Calculated properties

Calculations on Sc4CoCu2Ga (space group R-3m) with PBEsol yield a volume of 16.4 Å³ per atom.

With PBEsol, we obtain for distrontium copper trioxide (space group Immm) (+3% biaxial strain in the (100) plane) a volume of 14.9 Å³ per atom. In the lab, unstrained Sr2CuO3 (Immm) shows a volume of 14.54 Å³/atom (diffraction).

With r²SCAN+D3(BJ), we obtain for Sb8Se5STe6 (space group Cm) (+3% uniaxial strain along [100]) a volume of 30.1 Å³ per atom.

Calculations on TaCrSi3C5 (space group P3m1) with r2SCAN yield a volume of 11.3 Å³ per atom.

Calculations on platinum dinitride (space group Pa-3) with HSE06 yield a volume of 9.1 Å³ per atom.

With r2SCAN, we obtain for Ni3FeS4 (space group I-42m) a volume of 15.5 Å³ per atom.

With PBEsol, we obtain for IrSbP (space group P21/c) (+1.6% biaxial strain in the (001) plane) a volume of 18.8 Å³ per atom.

Calculations on In2Ga3As2Bi3 (space group Imm2) with r2SCAN yield a volume of 30.5 Å³ per atom.

Calculations on Ba2Si3O8 (space group P21) (+0.75% biaxial strain in the (001) plane) with rigid-ion Morse (force field) yield a volume of 16.2 Å³ per atom. As measured, unstrained Ba2Si3O8 (P21) has a volume of 15.67 Å³/atom (diffraction).

Calculations on Hg6Se4TeS (space group C222) with LDA yield a volume of 27.7 Å³ per atom.

With SevenNet-l3i5 (machine-learned potential), we obtain for BiVF6 (space group R-3) a volume of 17.6 Å³ per atom.

Calculations on V5ZnC2 (space group Immm) with HSE06 yield a volume of 11.1 Å³ per atom.

With CHGNet 0.3.0 (machine-learned potential), we obtain for Ba2LaIrO6 (space group C2/m) (-1% biaxial strain in the (001) plane) a volume of 16.1 Å³ per atom.

With MACE-MPA-0 (machine-learned potential), we obtain for RuCu3Al8 (space group C222) (+2.4% biaxial strain in the (010) plane) a volume of 15.6 Å³ per atom.

Calculations on SiGe (space group P4_322) with GFN1-xTB (tight binding) yield a volume of 23.1 Å³ per atom.

Calculations on VNbWRu3 (space group P4mm) (-1.6% biaxial strain in the (001) plane) with PET-MAD-S 1.6 (machine-learned potential) yield a volume of 14.5 Å³ per atom.

With HSE12s, we obtain for CrMoAs2 (space group Pmc2_1) (at 4 GPa) a volume of 14.4 Å³ per atom.

Calculations on In3Al4P4As3 (space group R3m) with r2SCAN yield a volume of 23.7 Å³ per atom.

Calculations on AgCu2I4 (space group P-42m) (at 1 GPa) with PBEsol yield a volume of 29.6 Å³ per atom.

With MACE-MPA-0 (machine-learned potential), we obtain for Cr2TaMoC4 (space group P2/m) a volume of 9.5 Å³ per atom.

With r2SCAN, we obtain for CoRh3Bi4S4 (space group R3) a volume of 19.2 Å³ per atom.

With HSE06, we obtain for LaAuO2 (space group P2/c) a volume of 18.2 Å³ per atom.

Calculations on W3VMn8 (space group P3m1) with r2SCAN yield a volume of 12.0 Å³ per atom.

With PBEsol, we obtain for InGa2BP4 (space group R3m) a volume of 19.1 Å³ per atom.

Calculations on In9GaPb2 (space group P4/mmm) (+1% biaxial strain in the (010) plane) with PET-OMat-S (machine-learned potential) yield a volume of 27.6 Å³ per atom.

Calculations on TaSn3S4Te4 (space group Pm) with rev-vdW-DF2 yield a volume of 29.7 Å³ per atom.

With HSE06, we obtain for Ag8In3Sn (space group R3m) (+2% uniaxial strain along [0001]) a volume of 20.7 Å³ per atom.

Calculations on C2H6N4Se2 (space group P2_1/c) with r²SCAN+D3(BJ) yield a volume of 11.3 Å³ per atom.

With r2SCAN, we obtain for Ta5WMn4 (space group P4/mmm) a volume of 14.7 Å³ per atom.

Calculations on Cs3Na6SbAs2O12 (space group I222) with SevenNet-0 (machine-learned potential) yield a volume of 18.0 Å³ per atom.

Calculations on HBr3 (space group P21/m) with r²SCAN+D3(BJ) yield a volume of 28.4 Å³ per atom.

With HSE06, we obtain for Ba3RuFe2S9 (space group P-3m1) (remark: doubtful) a volume of 22.0 Å³ per atom.